DFT results

| Crystal | Space group | System | Method | Remark | Result | experiment |
|---|---|---|---|---|---|---|
| Pb2ZrSnO6 | P4/mmm | - | PBE | doubtful: it includes the strain energy of another functional's geometry | heat of formation -1.91 eV per atom | - |
| NbP | P-6m2 | - | r2SCAN | - | lowest optical phonon frequency at Γ (imaginary shown as negative) 312.1 cm^-1 | - |
| CaTaNb2O6 | Amm2 | - | MACE-MPA-0 (machine-learned potential) | - | atomic volume 12.7 Å³ per atom | - |
| MnPS3 | C2/m | - | TASK | - | magnetic moment 0.00 μ_B/atom | - |
| 2H-SiC | - | under uniaxial strain of -3% in the [1-100] direction, other dimensions fixed | PBE | without LO-TO splitting | highest phonon wavenumber at q = 0 (without LO–TO splitting) 835 cm^-1 | unstrained SiC (3-layer polytype, F-43m): highest zone-centre phonon = 795 cm⁻¹ (Raman) |
| 2H-ScCuO2 | P63/mmc | +1.6% equibiaxial strain in (0001) | PBE | - | unit-cell parameter a 3.301 Å; lattice parameter c 11.37 Å; mass per unit volume 4.350 g cm⁻³; nearest-neighbor distance averaged over all atoms 1.919 Å; shortest Sc–X distance (X in the first shell) 2.152 Å; maximum distance from Sc to its first-shell neighbors 2.152 Å | unstrained ScCuO2 (P63/mmc): a = 3.218, c = 11.405 Å (250 K, diffraction) |
| CuBr2 | C2/m | +0.8% equibiaxial strain in (001) | GFN1-xTB (tight binding) | doubtful: it relaxed to a cell whose proportions differ from the given one's by over 8% | DOS within ~0.2 eV of EF 1.066 states/eV per atom; average vF 1.849 10⁵ m/s; E(ε) − E(0) 0.575 meV atom⁻¹; mean in-plane stress σ∥ (positive = tensile) 0.584 GPa | - |
| Ge2ZrTiO6 | R3m | -1.2% uniaxial strain along [0001] | PBE | - | E(ε) − E(0) 0.751 meV atom⁻¹; uniaxial normal stress (compression negative) -1.234 GPa | - |
| Ir2NiAgAl4 | Cmmm | - | PBEsol | - | DOS within ~0.2 eV of EF 0.321 states/eV per atom | - |
| ScCu2InO4 | C2/m | -0.75% axial strain in the [001] direction | PBEsol | - | atomic volume 13.1 Å³ per atom | - |
| SnHf2SiO8 | Cmm2 | - | SevenNet-0+D3(BJ) (machine-learned potential) | - | heat of formation -2.86 eV per atom | - |
| AlB3N2As2 | P3m1 | - | LDA | - | heat of formation -0.24 eV per atom | - |
| rocksalt TbN | - | - | PET-OMat-S (machine-learned potential) | - | atomic volume 15.1 Å³ per atom | volume = 15.01 Å³/atom (diffraction) |
| ScInN2 | P4/mmm | -1% uniaxial strain along [110] | r2SCAN | - | average strain perpendicular to the loading direction 0.293 % | - |
| SnVN2F2 | Pm | - | PBEsol | - | maximum site-projected spin moment 0.693 Bohr magnetons | - |
| CoPt | Pm-3m | - | PW91 | - | atomic volume 13.8 Å³ per atom | CoPt (P4/mmm): volume = 13.34 Å³/atom (diffraction) |